DFT results

Task: estimate the DFT-PBE result for hexagonal In in P6₃/mmc.
Answer: volume 27.5 Å³/atom
When In (I4/mmm) is measured, the volume is 25.49 Å³/atom (diffraction).

Task: estimate the PET-OMAD-S (machine-learned potential) result for monoclinic Ti₃CN₂ in C2/m (ordered variant in Immm).
Answer: volume 9.5 Å³/atom

Task: estimate the MACE-MPA-0 (machine-learned potential) result for orthorhombic SrHfO₃ in Cmcm ([100] axis strained uniaxially by -0.5%).
Answer: volume 13.9 Å³/atom

Task: estimate the DFT-PBE result for tetragonal BaSrTi₂O₆ in P4mm (under biaxial strain of +0.8% in the (001) plane).
Answer: volume 12.9 Å³/atom

Q: What does PET-OMat-S (machine-learned potential) give for orthorhombic ordered Sn₀.₅Ge₀.₁₂₅Si₀.₃₇₅ in Pmm2 (under biaxial strain of -2.4% in the (010) plane)?
A: The volume is 27.4 Å³/atom.

Q: What does MACE-MPA-0 (machine-learned potential) give for rhombohedral Sc₃BiO₆ in R3?
A: The volume is 13.1 Å³/atom.

Task: estimate the DFT-PBEsol result for trigonal BaSr₂Mn₃O₉ in P3̄m1 (remark: not the ground state).
Answer: volume 11.2 Å³/atom

Task: estimate the DFT-r2SCAN result for trigonal HfZr₂N₃ in P3̄m1.
Answer: volume 11.9 Å³/atom

Q: What does WC give for hexagonal ScMg₂Se₃F in P6̄m2 (under biaxial strain of -3% in the (0001) plane)?
A: The volume is 17.6 Å³/atom.

Task: estimate the DFT-PBEsol result for In2PAs in P-4m2.
Answer: volume 26.7 Å³/atom

Q: What does rigid-ion Morse (force field) give for cubic perovskite BaTiO₃ (under biaxial strain of -1% in the (001) plane)?
A: The volume is 12.7 Å³/atom.
In experiments on unstrained BaTiO3 (Pm-3m), the volume is 12.86 Å³/atom (diffraction).

Q: What does DFT-PBEsol give for orthorhombic Sn₆S₅Se in Amm2?
A: The volume is 23.5 Å³/atom.

Q: What does rev-vdW-DF2 give for SiO2 in Cc?
A: The volume is 14.5 Å³/atom.
In experiments on it, the volume is 14.74 Å³/atom (diffraction).

Task: estimate the DFT-r2SCAN result for Ta5V2C6Si in R3m (+3% biaxial strain in the (0001) plane).
Answer: volume 11.8 Å³/atom

Q: What does DFT-PBEsol give for C15 NbCo₂?
A: The volume is 12.2 Å³/atom.
In the lab, it shows a volume of 12.95 Å³/atom (diffraction).

Q: What does PET-OMat-S (machine-learned potential) give for monoclinic Sc₄Ga₃BN₈ in Pm (at a pressure of 1.5 GPa)?
A: The volume is 12.3 Å³/atom.

Q: What does DFT-PBEsol give for hexagonal SnO₂ in P6₂22?
A: The volume is 22.6 Å³/atom.
In the lab, SnO2 (P42/mnm) shows a volume of 11.91 Å³/atom (diffraction).

Q: What does PET-MAD-S 1.6 (machine-learned potential) give for cubic BaSnN₃ in Pm3̄m?
A: The volume is 15.2 Å³/atom.

Task: estimate the PET-MAD-S 1.6 (machine-learned potential) result for cubic K in Im3̄m.
Answer: volume 75.4 Å³/atom
Experimentally, K (Im-3m) has a volume of 72.23 Å³/atom (78 K, diffraction).

Q: What does DFT-r2SCAN give for rhombohedral PbMg₃S₄ in R3m (at a pressure of 3 GPa)?
A: The volume is 23.9 Å³/atom.

Task: estimate the DFT (LDA) result for tetragonal Mg₂Co₃Ni₃C₂ in P4̄m2.
Answer: volume 10.3 Å³/atom

Task: estimate the SevenNet-l3i5 (machine-learned potential) result for rhombohedral Hf₄TiCN₄ in R3m ([112̄0] axis strained uniaxially by +1.5%).
Answer: volume 11.5 Å³/atom

Task: estimate the DFT-PBEsol result for Mo4Cr2CN5 in P3m1 (-2.4% biaxial strain in the (0001) plane).
Answer: volume 8.9 Å³/atom

Task: estimate the DFT-PBE result for NiPb3P4 in I-42m (+2% biaxial strain in the (100) plane).
Answer: volume 26.5 Å³/atom

Q: What does WC give for rhombohedral ordered AlP₀.₅As₀.₅ in R3m (under biaxial strain of -2.4% in the (0001) plane)?
A: The volume is 20.9 Å³/atom.

Task: estimate the rigid-ion Morse (force field) result for rhombohedral ordered Ge₀.₇₅Si₀.₂₅O₂ in R3̄ (under biaxial strain of +2.4% in the (0001) plane).
Answer: volume 8.9 Å³/atom

Task: estimate the PET-OMAD-S (machine-learned potential) result for cubic Au₃Mg in Pm3̄m.
Answer: volume 16.8 Å³/atom
Measurements on Au3Mg (Cmcm) find a volume of 16.92 Å³/atom (diffraction).

Q: What does DFT-PBE give for corundum-type Ga₂O₃?
A: The volume is 10.2 Å³/atom.
Measurements on Ga2O3 (C2/m) find a volume of 10.44 Å³/atom (273 K, diffraction).

Task: estimate the DFT-PBEsol result for cubic CoAl in P2₁3 ([001] axis strained uniaxially by -1%).
Answer: volume 11.7 Å³/atom

Q: What does DFT-r2SCAN give for nickeline (NiAs) in P6₃/mmc (under biaxial strain of -1% in the (101̄0) plane)?
A: The volume is 13.9 Å³/atom.
Experimentally, unstrained NiAs (P63/mmc) has a volume of 14.07 Å³/atom (diffraction).

Q: What does CHGNet 0.3.0 (machine-learned potential) give for tetragonal LiZn₂InSe₄ in I4̄2m (at a pressure of 0.5 GPa)?
A: The volume is 25.0 Å³/atom.

Q: What does DFT-PBE give for KGdRu2S6 in P4/mmm?
A: The volume is 20.3 Å³/atom.